Simulation summary

C14H12O4 [P-1, no. 2]
functional: r²SCAN+rVV10
bulk modulus: 20 GPa

orthorhombic OsB2 [Pmmn]
functional: r2SCAN meta-GGA
bulk modulus: 324 GPa
experiment: bulk modulus 343 GPa (equation of state)

Cu4AuGa [Pmmn, no. 59]
functional: r2SCAN meta-GGA
bulk modulus: 152 GPa

SrZnOSe [P63mc, no. 186]
functional: r2SCAN meta-GGA
bulk modulus: 62 GPa